Calculated properties

r²SCAN run on PtCoPb2O6 (space group #148) finished: density of states within about 0.2 eV of the Fermi level = 0.466 states/eV per atom, spin polarisation near the Fermi level = -5.12 %, largest spin moment on one atom = 2.708 μB
r²SCAN run on InGa6P4Sb3 (space group #8) finished: hole mass (harmonic mean over directions) = 0.128 m_e
PBEsol run on CsNa2Cl3 (space group #164) finished: elastic constant C13 = 15.93 GPa, elastic constant C33 = 37.23 GPa, elastic constant C44 = 15.70 GPa, Poisson's ratio (Hill average) = 0.276, longitudinal speed of sound in a polycrystal = 3.496 km/s, transverse speed of sound in a polycrystal = 1.944 km/s
r²SCAN run on MnPt3 (space group #123), (001) plane strained biaxially by +0.8% finished: net magnetic moment = 0.00 μB per atom [experiment: MnPt3 (Pm-3m): net moment = 1.01 μB/atom (give or take 0.08, on a bulk sample)]
r²SCAN run on Sr3PbSn2O9 (space group #164) finished: reflectance at 589 nm = 13.87 %, refractive index at 589 nm = 2.166, extinction coefficient at 589 nm = 0.190, refractive index at 193 nm = 2.640, extinction coefficient at 193 nm = 0.623
PBEsol run on Lu2Mo2C3 (space group #12) finished: volume = 13.7 Å³ per atom
PBEsol run on Ge2SeTe, 2D sheet, +1.5% uniaxial strain along the shortest lattice vector finished: lattice constant a = 4.116 Å, lattice constant b = 4.158 Å, mean distance to the nearest neighbour = 2.599 Å, height between the outermost atoms = 2.840 Å, shortest distance from Te to its first shell of neighbours = 2.715 Å, longest distance from Te to its first shell of neighbours = 2.839 Å
WC run on Hf2OF5 (space group #71) finished: density of states within about 0.2 eV of the Fermi level = 0.394 states/eV per atom
SCAN run on YSc2AlN4 (space group #12), (010) plane strained biaxially by +2% finished: mean electron effective mass = 0.34 electron masses
rev-vdW-DF2 run on Ta2W2S7Te (space group #156) finished: formation energy = -0.94 eV per atom
MACE-MPA-0 (machine-learned potential) run on ZnSiSbP (space group #24) finished: formation energy = -0.09 eV per atom
r²SCAN run on Al4BAs4Sb (space group #160) finished: volume = 22.4 Å³ per atom
PBEsol+SOC run on NiAu4Cu3 (space group #47) finished: density of states within about 0.2 eV of the Fermi level = 0.455 states/eV per atom
PBEsol run on Ga3Al2N4Sb (space group Cm), +3% biaxial strain in the (001) plane, other dimensions held finished: density of states within about 0.2 eV of the Fermi level = 0.198 states/eV per atom, mean in-plane stress, positive in tension = 7.822 GPa
PBEsol run on GdAu2Li (space group #225) finished: net magnetic moment = 1.83 μB per atom
PET-OMAD-S (machine-learned potential) run on orthorhombic MgSiN2 (space group #33), at p = 6 GPa finished: volume = 10.3 Å³ per atom